crystal & space group & case & method & remark & result & expt. \\
\hline
scandium gallium aluminum nitride Sc4GaAl3N8 & R3m, #160 & - & PBEsol & - & volume per atom 10 Å^3/atom & - \\
strontium indium phosphide SrInP & P3m1, #156 & - & PBEsol & doubtful & mean electronic dielectric constant ε∞ 12.76; zero-frequency electronic refractive index (directional average) 3.572 & - \\
Fe2CoPd & Cmmm & - & PBEsol+SOC & - & density of states within about 0.2 eV of the Fermi energy 0.827 states/eV per atom; largest on-site spin moment 2.676 Bohr magnetons; magnitude of the largest atomic orbital magnetic moment 0.090 Bohr magnetons & - \\
ordered Zr0.25Ti1.75N & Imm2, #44 & - & LDA & doubtful: it includes the strain energy of another functional's geometry & E_f -1.6 eV/atom & - \\
calcium gallium nitride CaGaN & P4/nmm, #129 & - & PBEsol & - & volume per atom 16 Å^3/atom & volume 16.05 Å³/atom (diffraction) \\
HgPb3Se3Te & R3m, #160 & - & LDA & without LO-TO splitting & ω_max(Γ) 181 cm⁻¹ & - \\
barium aluminum selenide BaAl2Se4 & Cccm, #66 & lattice fixed to that of BaAl2S4 & DD-RSH-CAM & - & calculated bandgap 4.3 eV & - \\
In2CO & P-4m2, #115 & - & r2SCAN & - & minimum optical phonon frequency ω_min at the Γ point (imaginary modes negative) 123.5 cm⁻¹; lattice thermal conductivity perpendicular to the c axis at 300 K 45.14 W m⁻¹ K⁻¹ & - \\
TaNbFe & Imma & - & vdW-DF-cx & - & volume per atom 15 Å^3/atom & - \\
intermetallic Zr4NiCu & Cmmm, #65 & - & MACE-MPA-0 (machine-learned potential) & - & bulk modulus B 116 GPa & - \\
Cu3Au-type TiPt3 & - & under an applied pressure of 12 GPa & HSE06 & - & volume per atom 14 Å^3/atom & TiPt3 (Pm-3m) at ambient pressure: volume 14.80 Å³/atom (diffraction) \\
Cs2BaZn2Se3S & Cm, #8 & - & HSE06 & without LO-TO splitting & ω_max(Γ) 261 cm⁻¹ & - \\
barium cadmium copper oxide BaCd2CuO4 & Amm2, #38 & - & PBEsol & - & volume per atom 17 Å^3/atom & - \\
cadmium mercury zinc sulfide CdHgZn2S4 & Cm, #8 & under an applied pressure of 6 GPa & DD-r2SCANH & - & calculated minimum direct band gap 2.599 eV & - \\
AgCuIn2S4 & I-4 & at 4 GPa & HSE06 & - & minimum optical phonon frequency ω_min at the Γ point (imaginary modes negative) 44.79 cm⁻¹ & - \\
W5Ru3 & P4/mmm & - & PBEsol & - & E_f 0.3 eV/atom & - \\
magnesium cadmium zinc oxide Mg2CdZnO4 & I-42m, #121 & - & PET-OMAD-S+D3(BJ) (machine-learned potential) & - & Voigt–Reuss–Hill shear modulus 33.88 GPa; Hill-averaged Young's modulus 93.22 GPa; elastic stiffness c11 154.4 GPa; elastic stiffness c12 113.5 GPa; elastic stiffness c13 113.8 GPa; elastic stiffness c33 137.3 GPa & - \\
WMoGe2Si2 & Amm2 & - & PBEsol & - & speed of sound (longitudinal, polycrystalline) 6.774 km/s; transverse sound velocity vt of the polycrystalline aggregate 4.257 km/s; Debye characteristic temperature from elastic data 577.8 K & - \\
Li3Lu2ScPt3Pb3 & Imm2, #44 & - & r2SCAN & without LO-TO splitting & ω_max(Γ) 342 cm⁻¹ & - \\
SnGe4C & I-4m2, #119 & under an applied pressure of 3 GPa & SOGGA & - & density of states within about 0.2 eV of the Fermi energy 0.250 states/eV per atom & - \\
intermetallic Cu4Pt & C2/m, #12 & - & r2SCAN & - & volume per atom 12 Å^3/atom & - \\
Al3As2P & P3m1 & - & LDA & - & volume per atom 22 Å^3/atom & - \\
Mg2HgO3 & I4/mmm & - & PBEsol & - & density of states within about 0.2 eV of the Fermi energy 0.053 states/eV per atom; Voigt–Reuss–Hill shear modulus 50.55 GPa; Hill-averaged Young's modulus 135.8 GPa; elastic stiffness c11 242.3 GPa; elastic stiffness c12 96.31 GPa; elastic stiffness c13 113.1 GPa & - \\
zinc selenide & - & +1.5% axial strain in the [111] direction & DSH & - & calculated minimum direct band gap 2.744 eV & unstrained ZnSe (F-43m): band gap 2.67 eV (300 K, direct) \\